With DFT (PBEsol), we obtain for OsSi4P4 in P1 (+3% uniaxial strain along [010], other dimensions held) (remark: without LO-TO splitting) a highest zone-center phonon of 501 cm⁻¹. Calculations on Mo in Im-3m (+1.5% uniaxial strain along [001]) with PET-MAD-S 1.6 (machine-learned potential) yield a volume of 15.9 Å³ per atom. As measured, unstrained Mo (Im-3m) has a volume of 15.59 Å³/atom (diffraction). Calculations on NaGaO2 in R-3m (+3% biaxial strain in the (0001) plane) with DFT (LDA) (remark: without LO-TO splitting) yield a highest zone-center phonon of 542 cm⁻¹. Calculations on Ga₂AlN₃ in I-4m2, tetragonal (+0.8% [110] uniaxial strain) with DFT (r2SCAN) yield a mean transverse strain of -0.279 %. With rev-vdW-DF2, we obtain for SrY₂F₈ in C2/m, monoclinic (-1.5% [001] uniaxial strain) a volume of 13.3 Å³ per atom. Calculations on Zn5S4Te in P3m1 (-3% uniaxial strain along [1-100]) with PET-OMAD-S (machine-learned potential) yield an energy relative to the unstrained cell of 4.968 meV/atom and a uniaxial stress, positive in tension of -2.498 GPa. With DFT (PBEsol), we obtain for CoNi₅ in P4/mmm, tetragonal (+1.6% [110] uniaxial strain) a theoretical band gap of 0.00 eV. With TASK, we obtain for Cd₃Sn₃Se₅Te in P3m1, trigonal (same cell size and shape as Cd₃Zn₃Se₅Te) a density of states within about 0.4 eV of the Fermi level of 0.234 states/eV per atom. Calculations on W₂Co in Cmmm, orthorhombic with BLYP yield a density of states within about 0.2 eV of the Fermi level of 0.924 states/eV per atom. Calculations on VRu2Zn in P4/mmm with DFT (PBEsol) yield a resistivity times mean free path, ρλ (mean over directions) of 9.249 10⁻¹⁶ Ω m², a resistivity times mean free path, ρλ (in the basal plane) of 7.870 10⁻¹⁶ Ω m², a resistivity times mean free path, ρλ (along c) of 14.24 10⁻¹⁶ Ω m², a Poisson's ratio (Hill average) of 0.332, a longitudinal speed of sound in a polycrystal of 6.025 km/s and a transverse speed of sound in a polycrystal of 3.022 km/s. With hybrid DFT (HSE06), we obtain for Ca₂Sn₂SiP in P4mm, tetragonal (same cell size and shape as Ca₂Sn₂AsP) a density of states within about 0.2 eV of the Fermi level of 0.318 states/eV per atom. Calculations on RbLiMgO₂ in C2/m, monoclinic with DFT (r2SCAN) yield a theoretical band gap of 4.10 eV. With DFT (r2SCAN), we obtain for Ga₄In₂PSb₅ in P3m1, trigonal ((11-20)-plane biaxial strain: +2.4%, cell clamped out of plane) a mean distance to the nearest neighbour of 2.665 Å, a shortest distance from Sb to its first shell of neighbours of 2.696 Å and a longest distance from Sb to its first shell of neighbours of 2.874 Å. With hybrid DFT (HSE06), we obtain for Hg2MgZn3S4Se2 in Pm a formation energy of -0.78 eV per atom. With r²SCAN+rVV10, we obtain for Mo₃Ni in Cmmm, orthorhombic a formation energy of 0.07 eV per atom. Calculations on Pb₄ZnS₂Te₃ in R3m, rhombohedral with hybrid DFT (HSE06) yield an electron effective mass of 0.56 electron masses. Calculations on BaMg₃O₄ in Pm-3m, cubic with DFT (r2SCAN) yield a density of 4.208 g/cm³, a mean distance to the nearest neighbour of 2.383 Å, a lattice constant a of 4.765 Å, a mean distance from Mg to its 6 nearest neighbours of 2.383 Å and a mean distance from Ba to its 6 nearest neighbours of 2.383 Å. With SCAN, we obtain for TiMnRhSn in F-43m, cubic a volume of 14.5 Å³ per atom. Calculations on HfZrB₄ in Pmmm, orthorhombic with DFT (r2SCAN) yield a volume of 10.1 Å³ per atom. With DFT (r2SCAN), we obtain for Mg₆Ga₃Si₂Ge in C2, monoclinic a density of states within about 0.4 eV of the Fermi level of 0.180 states/eV per atom, a shear modulus (Hill average) of 39.18 GPa, a Young's modulus (Hill average) of 97.04 GPa, a highest zone-centre vibration of the computed cell of 339.5 cm⁻¹, an energy of mixing from Mg2GaSi and Mg2GaGe in the Amm2 structure of 0.188 meV/atom and a Poisson's ratio (Hill average) of 0.238. Calculations on W₂NbVTe₈ in Imm2, orthorhombic with r²SCAN+rVV10 yield a formation energy of -0.27 eV per atom. With DFT (PBEsol), we obtain for SrMgSe2 in R-3m (+1.5% biaxial strain in the (0001) plane, other dimensions held) a theoretical smallest direct gap of 2.055 eV. Calculations on Sb₄Se₃ in R-3m, rhombohedral with r²SCAN+D3(BJ) (remark: without LO-TO splitting) yield a highest zone-center phonon of 201 cm⁻¹. Calculations on W4Rh in I4/m (on the lattice of W4Ag) with DFT (PBEsol) yield a resistivity times mean free path, ρλ (along c) of 7.314 10⁻¹⁶ Ω m². With DFT (PBEsol), we obtain for tetragonal scheelite BiVO₄ in I4₁/a, tetragonal ((001) plane strained biaxially by +1%) (remark: without LO-TO splitting) a highest zone-center phonon of 802 cm⁻¹. Experimentally, unstrained BiVO4 (C2/c) has a highest zone-centre phonon of 820 cm⁻¹ (powder, symmetric V-O stretching, Raman-active modes only, Raman spectroscopy). With DFT (LDA), we obtain for ZrPtZn2 in F-43m a formation energy of -0.62 eV per atom. Calculations on NbZn2Mg in P4/mmm (on the lattice of NbZn2Al) with rMS-RPBEl yield a density of states within about 0.2 eV of the Fermi level of 0.422 states/eV per atom and a mean Fermi velocity of 4.510 10⁵ m/s. With r²SCAN+D3(BJ), we obtain for ZrS₃ in P2₁/m, monoclinic (+1.5% [100] uniaxial strain) a lattice constant a of 5.211 Å, a lattice constant b of 3.626 Å, a lattice constant c of 8.960 Å, a density of 3.706 g/cm³, a mean distance to the nearest neighbour of 2.330 Å and a shortest distance from Zr to its first shell of neighbours of 2.600 Å. In experiments on ZrS3 (P21/m), a = 5.124, b = 3.624, c = 8.98 Å (diffraction, on the paper's own axes). In experiments on unstrained ZrS3 (monoclinic, P21/m), the density is 3.66 g/cm³ (298 K). With DFT (PBEsol), we obtain for Ta2CN in Amm2 a volume of 11.6 Å³ per atom. With vdW-DF3-opt2, we obtain for Ga2Al2Te3Se3 in Cm a formation energy of -0.50 eV per atom. Calculations on IrCu₂Ga in P4/mmm, tetragonal with BLYP yield a density of states within about 0.2 eV of the Fermi level of 0.272 states/eV per atom and a mean Fermi velocity of 6.414 10⁵ m/s. Calculations on Ba₂AuO₂Cl in R-3m, rhombohedral ((11-20) plane strained biaxially by -1%) with DFT (r2SCAN) yield a volume of 25.8 Å³ per atom.